According to DFT (PBEsol), NaCl-type lutetium(III) nitride (ε_biax = +0.8% in the (001) plane) has a density of 11.95 g/cm³, a mean distance to the nearest neighbour of 2.342 Å, a shortest distance from N to its first shell of neighbours of 2.342 Å, a longest distance from N to its first shell of neighbours of 2.368 Å and a strain normal to the (001) plane of -0.323 %. Measurements on unstrained LuN (Fm-3m) find a density of 11.6 g/cm³. According to MACE-MPA-0 (machine-learned potential), Ga5AlN6 (P3m1) (uniaxial strain ε = -1% along [11-20]) has an energy relative to the unstrained cell of 0.982 meV/atom and a uniaxial stress, positive in tension of -2.733 GPa. At the PW91 level, MoIrGe2 (P2_1) (ε_biax = -2.4% in the (001) plane) shows a calculated band gap of 0.0 eV. At the DFT (PBEsol) level, PbSi2N4 (I-42d) shows a calculated band gap of 0.8 eV. According to DFT (PBE), RuPtGeSi (P2_1) (ε_biax = -1.5% in the (010) plane) has a lattice constant a of 4.792 Å, a lattice constant b of 4.925 Å, a lattice constant c of 4.818 Å, a density of 11.59 g/cm³, a mean distance to the nearest neighbour of 2.516 Å and a shortest distance from Pt to its first shell of neighbours of 2.501 Å. According to PET-OMAD-S (machine-learned potential), HgZnTe2 (R3m) has a volume of 31 Å³/atom. According to HSE06@PBE, Mo4S5Se3 (Pm) (ε_biax = -0.8% in the (001) plane) has a calculated band gap of 1.2 eV. According to DFT (PBEsol), GaInAsSb (C2/m) has a density of 7.046 g/cm³, a mean distance to the nearest neighbour of 2.826 Å, a lattice constant a of 5.986 Å, a lattice constant b of 5.652 Å, a lattice constant c of 6.085 Å and a β of the conventional cell of 119.2 °. At the GFN1-xTB (tight binding) level, W2MoReS8 (Pmm2) (uniaxial strain ε = +1.5% along [100]) (remark: doubtful: it relaxed to a cell whose proportions differ from the given one's by over 8%) shows a volume of 17 Å³/atom. According to HSEsol, Ba2CdOsO6 (Fm-3m) has a magnetic moment of 0.2 μB/atom. At the r²SCAN+D3(BJ) level, Ba2C (R-3m) (constrained to the Ba2N lattice) shows a mean distance to the nearest neighbour of 2.780 Å and a mean distance from the C site to its 6 nearest neighbours of 2.780 Å. According to DFT (PBEsol), MgZn3S2Se2 (P3m1) (uniaxial strain ε = +1% along [1-100]) has a lattice constant a of 3.950 Å, a lattice constant c of 12.94 Å, a density of 4.232 g/cm³, a mean distance to the nearest neighbour of 2.393 Å, a shortest distance from S to its first shell of neighbours of 2.329 Å and a longest distance from S to its first shell of neighbours of 2.451 Å. According to MACE-MPA-0 (machine-learned potential), PdRuOs4 (Cmme) has a lowest optical phonon at the zone centre (negative if imaginary) of -201.1 cm⁻¹. According to DFT (PBEsol), AlGaS3 (R32) has an electron effective mass of 0.46 m_e. According to PBE+U, Li6CuVF12 (R-3) has a magnetic moment of 0.0 μB/atom. According to DFT (PBEsol), an ultrathin sheet of WTeO6 (remark: doubtful) has a density of states within about 0.2 eV of the Fermi level of 0.159 states/eV per atom. At the DFT (PBEsol) level, TaNi3GeSi3 (Pm) (ε_biax = +1.5% in the (001) plane) shows a lattice constant a of 5.747 Å, a lattice constant b of 2.945 Å, a lattice constant c of 6.332 Å, a density of 7.966 g/cm³, a mean distance to the nearest neighbour of 2.366 Å and a shortest distance from Ge to its first shell of neighbours of 2.444 Å. At the DFT (PBE) level, CdMnTe2 (Cm) (+3% uniaxial strain along [100]) shows a calculated band gap of 1.0 eV. Experiment gives unstrained CdMnTe2 (alloy, F-43m) a band gap of 2.2 eV (293 K, optical absorption edge). According to DFT (PBE), Fe3GaB (Pm-3m) (↑↓↑↓ spin stacking of (111) planes) has a calculated band gap of 0.0 eV. At the DFT (PBEsol) level, MnP-type NiSi (Pnma) (+1% biaxial strain in the (001) plane) shows a lattice constant a of 5.132 Å, a lattice constant b of 3.409 Å, a lattice constant c of 5.447 Å, a density of 6.047 g/cm³, a mean distance to the nearest neighbour of 2.272 Å and a shortest distance from Si to its first shell of neighbours of 2.272 Å. Experimentally, NiSi (orthorhombic Pnma) has a = 5.178, b = 3.331 Å (Pnma setting, powder XRD, on the paper's own axes). Experimentally, unstrained NiSi (B31 (MnP type), Pnma) has a density of 5.86 g/cm³. At the HSE06@PBE level, CdMg2ZnO4 (Pm) ([010]–[001] shear strain: +2.25%) shows a calculated band gap of 3.0 eV. According to DFT (PBE), alpha-LiAlO2 (R-3m) (-1% biaxial strain in the (0001) plane) has an energy relative to the unstrained cell of 2.751 meV/atom and a mean in-plane stress, positive in tension of -4.966 GPa. At the DFT (PBEsol) level, Fe2CoPd (P4/mmm) shows a density of states at the Fermi level of 0.961 states/eV per atom, a spin polarisation near the Fermi level of -65.94 % and a largest spin moment on one atom of 2.742 μB. At the DFT (PBE) level, PtZnSn8 (C222) shows a formation energy of -0.1 eV/atom. At the DFT-LDA level, Pd2Se3S (P21) (+1% uniaxial strain along [010]) shows a calculated band gap of 0.0 eV. At the BLYP level, titanium(IV) oxide (TiO2) (P4_2/nmc) (remark: without LO-TO splitting) shows a highest zone-center phonon of 617 cm-1. Measurements on TiO2 (rutile, P42/mnm) find a highest zone-centre phonon of 826 cm⁻¹ (Raman). At the MEAM (force field) level, fct iron platinum shows an energy relative to the CsCl type structure of -256.1 meV/atom. At the DFT (PBE) level, Sr6SiGeO2 (Pmma) (+1.6% biaxial strain in the (001) plane) shows a lattice constant a of 10.34 Å, a lattice constant b of 7.279 Å, a lattice constant c of 7.142 Å, a density of 4.069 g/cm³, a mean distance to the nearest neighbour of 2.705 Å and a shortest distance from Ge to its first shell of neighbours of 3.170 Å. According to DFT (PBEsol), Ti8CN3 (C222) (ε_biax = +3% in the (001) plane) has a volume of 13 Å³/atom. According to MACE-MPA-0 (machine-learned potential), WMo3 (P4/mmm) (ε_biax = -0.75% in the (001) plane) has an energy relative to the unstrained cell of 3.323 meV/atom and a mean in-plane stress, positive in tension of -4.551 GPa. At the BLYP level, Ga2Al3P2As3 (Cm) shows an electron effective mass of 0.09 m_e. According to PET-OMat-S (machine-learned potential), Ag3In5Sn3Sb (Amm2) (remark: doubtful: it relaxed to a cell whose proportions differ from the given one's by over 8%) has a formation energy of 0.0 eV/atom.